Simulation summary

With rev-vdW-DF2, we obtain for KAuS (space group Cmcm) a volume of 27.1 Å³ per atom. As measured, it has a volume of 26.89 Å³/atom (diffraction). With r2SCAN linear response, mean field, we obtain for LaAc₃Fe₄O₁₂ (space group Im3̄m) a mean-field Néel temperature by linear response of 1055 K. With r²SCAN, we obtain for Tl₃Bi₂Mn₂Cl₁₃ (space group Cm) a density of 4.53 g/cm³, an energy above competing phases of 66 meV/atom and a cohesive energy of 2.97 eV/atom. With HSE06+D3, we obtain for LiNbSe₂ (space group P6₃/mmc) a net moment of 0.00 μB per atom. With r2SCAN+U, we obtain for MnVO₄ (space group I4₁md) a density of 4.91 g/cm³. With r2SCAN+rVV10, we obtain for Rb₃YCl₆ (space group P2₁/c) a net moment of 0.00 μB per atom. With r2SCAN+U, we obtain for Cs₂NiFeO₄ (space group C2) a net moment of 0.00 μB per atom. With HSEsol, we obtain for RbCdSb (space group P4/nmm) an energy of formation of -0.46 eV per atom.